Computed values

r2SCAN+rVV10 run on TaSeS [Pnma] finished: ΔH_f = -1.08 eV/atom
r2SCAN meta-GGA run on beta-MoB [Cmcm] finished: net magnetization = 0.00 μ_B/atom
HSE06 hybrid DFT run on Cu2Nb8O21 [C2/m] finished: theoretical E_g (direct) = 2.30 eV, theoretical band gap with SOC = 2.26 eV, crystallographic density D_x = 5.93 g/cm^3, energy relative to competing phases = 36 meV atom⁻¹; vs experiment: band gap = 1.65 eV (powder, UV-vis diffuse reflectance)
r2SCAN+rVV10 run on Sn2W8Se13S16 [P-1], neutral W vacancy finished: vacancy-induced change in total magnetic moment = 0.00 μB
r2SCAN meta-GGA run on Ba35GdInGe15O4 [Pm] finished: crystallographic density D_x = 5.10 g/cm^3, energy relative to competing phases = 54 meV atom⁻¹, cohesive energy = 3.54 eV/atom, N(E_F) = 0.00 per eV per atom
HSE06 hybrid DFT run on Tl₂ZnO₂ [Ibam] finished: theoretical band gap E_g = 1.07 eV
r2SCAN+rVV10 run on AlS [P6̄2c], (0001) slab finished: IP = 6.22 eV
r2SCAN meta-GGA run on ScTiRu₄Al₄ [Cmmm] finished: atomic volume = 14.4 Å3/atom
r2SCAN meta-GGA run on LiPb3SiS4Br3 [P63], (12-30) surface (remark: perhaps lowered by a distortion) finished: surface formation energy = 0.27 J m⁻²
r2SCAN meta-GGA run on Fe₅Ga₂B₂ [Cmce] finished: theoretical band gap E_g = 0.00 eV
a fit to the RPA's screening (on r2SCAN's bands) run on Ba₂GaSbO₆ [Fm3̄m] finished: screening wave vector = 1.45 Å⁻¹
r2SCAN meta-GGA run on CrAu₄Al [Pmmm] finished: crystallographic density D_x = 14.44 g/cm^3, energy relative to competing phases = 35 meV atom⁻¹, cohesive energy = 3.65 eV/atom, N(E_F) = 0.36 per eV per atom
HSE06 hybrid DFT run on ScOI [C2/m] finished: theoretical E_g (direct) = 3.25 eV, theoretical band gap with SOC = 2.94 eV, crystallographic density D_x = 4.27 g/cm^3, energy relative to competing phases = -15 meV atom⁻¹
r2SCAN meta-GGA run on LiCuZn₄Al₂O₈ [Pm] finished: incompressibility = 127 GPa
r2SCAN meta-GGA run on CaNiSi [P4/nmm] finished: atomic volume = 18.3 Å3/atom
r2SCAN meta-GGA run on Co₇Al [Fm3̄m] finished: ΔH_f = -0.07 eV/atom